formula & space group & system & theory & remark & electronic dielectric constant & measured \\
\hline
B1 BaSe & - & - & LDA & - & 5.63 & electronic permittivity 4.97 (rock-salt) \\
wolframite-type MgMoO4 & P2/c & - & revPBE+D3 & - & 4.77 & - \\
Al2Mo3O12 & P21/c & - & BLYP & - & 3.08 & - \\
CdGeP$_2$ chalcopyrite & - & on the r2SCAN structure & r2SCAN with spin-orbit coupling & by independent particles and with the shift to HSE06's gap & 10.1 & electronic permittivity 9.85 (chalcopyrite) \\
double perovskite Ca$_2$InNbO$_6$ & - & - & r2SCANh & - & 4.17 & - \\
LiMgVO$_4$ & Cmcm & - & PBEsol & - & 3.64 & - \\
LiIO$_3$ & P6$_3$ & on the r2SCAN structure & r2SCAN with spin-orbit coupling, by independent particles and with the shift to HSE06's gap & - & 3.69 & electronic permittivity 3.61 (in the basal plane, measured optical dielectric tensor) \\
Mg4Nb2O9 & P-3c1 & - & HSE06 & - & 3.63 & - \\